First-principles data

Calculations on In₂CuAgTe₄ (I-42m, No. 121) with r²SCAN yield a r2SCAN high-frequency relative permittivity of 11.69.
Calculations on BaTiO₇Te₂ (Ama2, No. 40) with r²SCAN yield a r2SCAN high-frequency relative permittivity of 4.99.
With r²SCAN, we obtain for InMg₂CuTe₄ (I-42m, No. 121) a r2SCAN high-frequency relative permittivity of 7.43.
With r²SCAN, we obtain for Li2MgSe2 (P-3m1) a r2SCAN high-frequency relative permittivity of 4.82.
Calculations on Al2Ti2SnGeSiO13 (P3) with r²SCAN yield a r2SCAN high-frequency relative permittivity of 3.66.
Calculations on ordered BeTe₀.₂₅Se₀.₇₅ (P-43m, No. 215) with r²SCAN yield a r2SCAN high-frequency relative permittivity of 5.94.
Calculations on VNaO₃ (R-3, No. 148) with r²SCAN yield a r2SCAN high-frequency relative permittivity of 4.46.
Calculations on olivine-type Al₂BeO₄ with r²SCAN yield a r2SCAN high-frequency relative permittivity of 2.99.
Calculations on Tl2HfSi3O9 (P63/m) with r²SCAN yield a r2SCAN high-frequency relative permittivity of 3.48.
With r²SCAN, we obtain for InTlF₆ (R-3, No. 148) a r2SCAN high-frequency relative permittivity of 2.50.
With r²SCAN, we obtain for Li₂RbI₂Br (Pnma, No. 62) a r2SCAN high-frequency relative permittivity of 2.90.
With r²SCAN, we obtain for PbSi₂O₆ (P4₂/mnm, No. 136) a r2SCAN high-frequency relative permittivity of 4.26.
Calculations on ordered Ga₀.₅Al₁.₅O₃ (R3, No. 146) with r²SCAN yield a r2SCAN high-frequency relative permittivity of 3.28.
Calculations on BiMgAlS4 (P4/nnc) with r²SCAN yield a r2SCAN high-frequency relative permittivity of 7.00.
Calculations on Be₃MgGeN₄ (P3m1, No. 156) with r²SCAN yield a r2SCAN high-frequency relative permittivity of 4.94.
With r²SCAN, we obtain for ZrAl₃ZnN₅ (P2₁, No. 4) a r2SCAN high-frequency relative permittivity of 5.27.
Calculations on MgSiO₃ (Pbcn, No. 60) with r²SCAN yield a r2SCAN high-frequency relative permittivity of 2.68. As measured, MgSiO3 (Pbca) has an electronic permittivity of 2.76 (along a, 60 K, polarised infrared reflectance).
Calculations on CaLiPO₄ (P6₃, No. 173) with r²SCAN yield a r2SCAN high-frequency relative permittivity of 2.67.
Calculations on NbOF₃ (Cc, No. 9) with r²SCAN yield a r2SCAN high-frequency relative permittivity of 2.97.
Calculations on SnP₂O₆ (R-3, No. 148) with r²SCAN yield a r2SCAN high-frequency relative permittivity of 2.99.
With r²SCAN, we obtain for ordered In₀.₈₇₅Al₀.₁₂₅As (F-43m, No. 216) a r2SCAN high-frequency relative permittivity of 11.97.
With r²SCAN, we obtain for ordered Sn₀.₅Ge₀.₅O₂ (I4₁md, No. 109) a r2SCAN high-frequency relative permittivity of 4.13.
With r²SCAN, we obtain for ZnGeB₂O₆ (R-3, No. 148) a r2SCAN high-frequency relative permittivity of 3.47.
With r²SCAN, we obtain for FeSeS (Pmn21) a r2SCAN high-frequency relative permittivity of 16.87.
Calculations on Zn2Pt3O8 (R3m) with r²SCAN yield a r2SCAN high-frequency relative permittivity of 5.49.
With r²SCAN, we obtain for Sn₂TlCsS₃ (C2, No. 5) a r2SCAN high-frequency relative permittivity of 6.87.
Calculations on BeCu₂O₂ (I4/mmm, No. 139) with r²SCAN yield a r2SCAN high-frequency relative permittivity of 4.47.
Calculations on 4H-ZnS (P63mc) with r²SCAN yield a r2SCAN high-frequency relative permittivity of 5.41. In experiments on ZnS (ZnS type), the electronic permittivity is 5.07.
With r²SCAN, we obtain for A-site-ordered quadruple perovskite Ti₄Hg₃PbO₁₂ (Im-3, No. 204) a r2SCAN high-frequency relative permittivity of 7.80.
With r²SCAN, we obtain for Nb₂MgO₄ (Pnnm, No. 58) a r2SCAN high-frequency relative permittivity of 8.29.
With r²SCAN, we obtain for Al2(CN2)3 (R-3c) a r2SCAN high-frequency relative permittivity of 3.58.
With r²SCAN, we obtain for HfZrO4 (I-4m2) a r2SCAN high-frequency relative permittivity of 4.00.